First-principles data

| formula | space group | system | theory | remark | result | lab value |
|---|---|---|---|---|---|---|
| Cu2Al2Te3Se | P2221 | - | HSE06 with spin-orbit coupling where it matters, averaged at 300 K, over all directions | - | HSE06 mean hole effective mass m<sub>h</sub>* 0.59 m₀ | - |
| Sr<sub>2</sub>Ga<sub>2</sub>O<sub>5</sub>(001) surface | P2<sub>1</sub>/c | - | r²SCAN | - | ionisation energy 4.81 eV | - |
| NbS<sub>3</sub>-I | - | - | a fit to the RPA's screening (on r2SCAN's bands) | - | range-separation parameter of the model dielectric function 1.35 Å⁻¹ | - |
| CuC<sub>12</sub>As<sub>4</sub>N<sub>12</sub>F<sub>31</sub> | P1 | - | HSE06+D3 | - | volume 14.4 Å³/atom | - |
| Ni(NO<sub>3</sub>)<sub>2</sub> | P-1 | - | r2SCAN+U+rVV10 | - | volume 10.5 Å³/atom | Ni(NO3)2 (Pa-3): volume 10.85 Å³/atom (diffraction) |
| NiPdF<sub>8</sub> | C2 | O<sub>F</sub> | the study of a defect (r2SCAN+rVV10, along one configuration coordinate) | - | RT width of the acceptor PL band 0.19 eV | - |
| NiCuZn<sub>2</sub> | P4/mmm | - | r²SCAN | - | ρ 8.76 g/cm³; ΔE vs. competing phases 10 meV per atom; cohesive energy E<sub>c</sub> 3.04 eV/atom; density of states at the Fermi energy 0.42 per eV per atom | - |
| NO2 | P21 | - | r2SCAN+rVV10 | - | ρ 2.16 g/cm³; cohesive energy E<sub>c</sub> 3.66 eV/atom | NO2 (solid, Im-3): density 1.979 g/cm³ (78 K) |
| Li<sub>2</sub>CuPO<sub>4</sub> | Pmn2<sub>1</sub> | - | HSE | - | computed E<sub>g</sub> 3.67 eV | - |
| HoVO<sub>4</sub> | I4<sub>1</sub>/a | - | r²SCAN | 4f moments left out | magnetic moment 0.00 μB/atom | - |
| HgBeS<sub>2</sub> | I-42d | - | r²SCAN | - | E<sub>form</sub> -0.69 eV/atom | - |
| Hf3Cu2Ga | Fd-3m | - | r²SCAN | - | magnetic moment 0.00 μB/atom | - |
| BaMgAl<sub>4</sub>CSe<sub>6</sub> | F-43m | - | r²SCAN | - | shear modulus G 40 GPa; E 101 GPa | - |
| PdHf<sub>15</sub>O<sub>32</sub> | P1 | - | G0W0@r2SCAN, before the exciton | - | computed G0W0 band gap without excitonic effects 3.70 eV | - |
| Hg<sub>2</sub>SO<sub>3</sub>F<sub>4</sub>(001) surface | P2<sub>1</sub> | - | r2SCAN+rVV10 | - | IE (semilocal DFT) 8.36 eV; semi-local DFT electron affinity (EA) 7.01 eV | - |
| LiScHf<sub>4</sub>Zr<sub>15</sub>O<sub>39</sub> | P1 | - | r²SCAN | - | computed E<sub>g</sub> 1.57 eV | - |
| CaNd<sub>2</sub>Al<sub>2</sub>O<sub>7</sub> | I4/mmm | - | HSE | - | ρ 6.01 g/cm³; ΔE vs. competing phases 25 meV per atom | - |
| ZnV<sub>7</sub>O<sub>17</sub> | P-1 | - | r²SCAN | - | bulk modulus B<sub>0</sub> 49 GPa | - |
| CdGa<sub>2</sub>Se<sub>4</sub> | C222<sub>1</sub> | - | HSE | - | computed minimum direct band gap 2.13 eV; computed E<sub>gap</sub> with SO coupling 2.03 eV | CdGa2Se4 (I-4): smallest direct gap 2.41 eV (direct, optical absorption), band gap 2.43 eV |
| Hf3TaSn2B6 | P3m1 | - | r²SCAN | - | ρ 10.94 g/cm³; ΔE vs. competing phases 106 meV per atom; cohesive energy E<sub>c</sub> 6.64 eV/atom; density of states at the Fermi energy 0.20 per eV per atom | - |
| BaTa<sub>10</sub>Ru<sub>8</sub> | P4/mmm | - | r²SCAN | - | volume 18.7 Å³/atom | - |
| CsSc4FeIrTe2 | P4/mmm | - | GGA-PBEsol | - | magnetic moment 0.00 μB/atom | - |
| Ag<sub>2</sub>ZnSnS<sub>4</sub> | Pc | - | r2SCAN+rVV10 | - | magnetic moment 0.00 μB/atom | - |
| Ni<sub>16</sub>Pt<sub>16</sub>Ge<sub>6</sub>Si<sub>24</sub>BAs | P1 | - | r²SCAN | - | shear modulus G 77 GPa; E 202 GPa | - |
| HgAl4 | P-3 | - | r²SCAN | - | magnetic moment 0.00 μB/atom | - |
| Mg<sub>2</sub>HfZr<sub>4</sub>TiN<sub>8</sub> | C2/m | - | r²SCAN | - | magnetic moment 0.00 μB/atom | - |
| AgZn2AlO4 | Pmn21 | (110) surface | r²SCAN | - | γ<sub>surf</sub> 0.83 J/m² | - |
| Pb<sub>6</sub>Y<sub>2</sub>HfSn<sub>2</sub>Te<sub>13</sub> | P-1 | - | HSE | - | computed minimum direct band gap 1.50 eV | - |
| Ca<sub>15</sub>Sn<sub>16</sub>RuO<sub>48</sub> | R3 | - | B3LYP | - | volume 13.7 Å³/atom | - |
| Sc9Sn2N8 | R-3m | no spin | r2SCAN+rVV10 | - | ρ 4.86 g/cm³; cohesive energy E<sub>c</sub> 6.30 eV/atom; density of states at the Fermi energy 0.327 per eV per atom | - |
| K2Ni3S4 | Fmmm | - | r²SCAN | - | shear modulus G 13 GPa; E 34 GPa | - |
| CaGeI<sub>4</sub> | Cmmm | - | HSE | - | computed E<sub>g</sub> 2.91 eV | - |